Task: estimate the r²SCAN result for the Ca-Mg-Pt compound CaMgPt2 (P63/mmc).
Answer: volume 19.5 Å³ per atom

Task: estimate the GGA-PBE result for Li5OBr3 (Pmm2).
Answer: density 2.96 g/cm³, energy above competing phases 72 meV/atom and cohesive energy 3.29 eV/atom

Task: estimate the r2SCAN+U result for barium monoferrite (Cmc21).
Answer: formation energy -2.17 eV per atom

Q: What does r²SCAN give for vanadium copper silicide (VCuSi2) (P4/nmm)?
A: The volume is 12.5 Å³ per atom.

Q: What does r2SCANh give for monoclinic Ba2BiTaO6?
A: The calculated band gap is 3.49 eV.
In experiments on Ba2BiTaO6 (R-3), the band gap is 3.2 eV (film, 40 nm, optical absorption).

Q: What does r2SCAN+rVV10 give for cubic aluminium phosphide?
A: The density is 2.35 g/cm³, the energy above competing phases is -561 meV/atom and the cohesive energy is 4.37 eV/atom.
As measured, it has a density of 2.42 g/cm³ (zincblende, 298 K) and a cohesive energy of 4.26 eV per atom (bulk 3D crystal).

Q: What does PBEsol+DMFT at 600 K with a fixed double counting, paramagnetic give for Ni2VGa (Fm-3m) (double counting: fixed, kelvin: 600)?
A: The paramagnet's gap by DMFT is 0.0 eV, the mass enhancement by DMFT is 1.4, the electronic heat capacity coefficient γ by DMFT, per formula unit is 9.8 mJ/(mol K²), the paramagnet's largest lasting local moment along one axis by DMFT is 0.4 μB and the largest instantaneous local moment along one axis by DMFT is 1.92 μB.

Task: estimate the r²SCAN result for the Sr-Cu-Sn compound SrCu2Sn2 (I4/mmm).
Answer: density 6.68 g/cm³, cohesive energy 3.57 eV/atom and states at Fermi level 0.31 per eV per atom

Q: What does r2SCAN+U linear response, Monte Carlo give for potassium cobalt iron oxide (K5Co2Fe3O10) (I-42d) (transition: Néel)?
A: The Néel temperature by linear response is 717 K.

Task: estimate the r2SCAN+rVV10 result for (SCl3)(BCl4) (R3m).
Answer: volume 27.1 Å³ per atom

Task: estimate the r2SCAN+U+rVV10 result for VTcBr2Cl4 (C2).
Answer: lead of parallel spins over the best other order -59 meV per magnetic atom

Q: What does r²SCAN give for the Co-Ni-Ir compound Co6NiIr (Fm-3m)?
A: The largest atomic moment is 2.05 μB, the magnetisation is 1.66 T, the size of the spin polarisation at Fermi level is 54 % and the lead of parallel spins over the best other order is 142 meV per magnetic atom.

Task: estimate the r²SCAN result for praseodymium nickel cobalt oxide (Pr2NiCoO6) (R-3).
Answer: volume 11.2 Å³ per atom

Task: estimate the r²SCAN result for copper manganese arsenide (P-62m).
Answer: largest atomic moment 4.08 μB, magnetisation 0.00 T, size of the spin polarisation at Fermi level 0.0 % and lead of parallel spins over the best other order -227 meV per magnetic atom
Experimentally, MnCuAs (Pnma) has an ordered moment of 4.3 μB (for Mn, give or take 0.2, at 6 K, by neutron diffraction, on a single crystal of Cu₀.₉₈Mn₀.₉₆As).

Task: estimate the r²SCAN result for CaVSiO5 (Cc).
Answer: bulk modulus 130 GPa

Task: estimate the HSE06+D3 result for strontium iodide (Pnma).
Answer: net magnetic moment 0.00 μB per atom